Formula	Symmetry	System	measured	Method	Remark	Result
Cu2Au7 intermetallic	P-31m, trigonal	-	-	EAM (force field)	-	c44 30.51 GPa; highest zone-center phonon frequency of the computed cell 162.7 cm⁻¹; ν (Hill average) 0.402; polycrystalline P-wave velocity 3.451 km s⁻¹; transverse acoustic velocity vT in polycrystalline form 1.395 km s⁻¹; elastic-constant Debye temperature TD 186.9 K
strontium rhodium cobalt phosphide SrRhCoP2	I-4m2, tetragonal	-	-	SevenNet-0 (machine-learned potential)	without LO-TO splitting	ω_max(Γ) 341 cm⁻¹
C49 HfSi2	-	(010) plane strained biaxially by +0.5%	unstrained HfSi2 (Cmcm): volume 16.23 Å³/atom (diffraction)	hybrid DFT (HSE06)	-	V/N 16.3 A^3/atom
silver thallium selenide AgTlSe	Pnma, orthorhombic	-	-	DFT (r2SCAN)	without LO-TO splitting	ω_max(Γ) 155 cm⁻¹